Q: What does DFT (LDA) give for Cs2Se (P63/mmc) (at 0.5 GPa)?
A: The calculated bandgap energy is 2.18 eV.

In experiments on SnO2 (P42/mnm), the band gap is 3.5 eV (n-type electrode).
Task: estimate the DFT-PBEsol result for tetragonal SnO₂ (#136) (cell parameters taken from RuO₂).
Answer: calculated bandgap energy 2.49 eV

Q: What does DFT-PBE give for orthorhombic Ti₄CN₃ (#65) (-0.8% axial strain in the [001] direction)?
A: The calculated bandgap energy is 0.00 eV.

Task: estimate the DFT-PBEsol result for tetragonal Sr₂MnFeO₆ (#123) (under biaxial strain of -0.8% in the (100) plane).
Answer: calculated bandgap energy 0.00 eV

Q: What does HSE06@PBE give for orthorhombic Mg₂ZnO₃ (#71) (under biaxial strain of -2% in the (010) plane)?
A: The calculated bandgap energy is 4.69 eV.

Experimentally, MoSeS (P3m1) has an optical gap of 1.78 eV (film, 1 layer, 0 K, photoluminescence of the neutral exciton).
Q: What does GFN1-xTB (tight binding) give for monoclinic MoSeS (#12) (under biaxial strain of +1% in the (100) plane) (remark: doubtful: it relaxed to a cell whose proportions differ from the given one's by over 8%)?
A: The calculated bandgap energy is 0.96 eV.

Q: What does HSE06@PBE give for CdSnO2 (P4mm) (at 4.5 GPa) (remark: doubtful: the step to a band edge, which was taken from another method's bands, may not hold here)?
A: The calculated bandgap energy is 0.74 eV.

Task: estimate the DFT-HSE06 result for orthorhombic B₃PAsSb (#44).
Answer: calculated bandgap energy 1.20 eV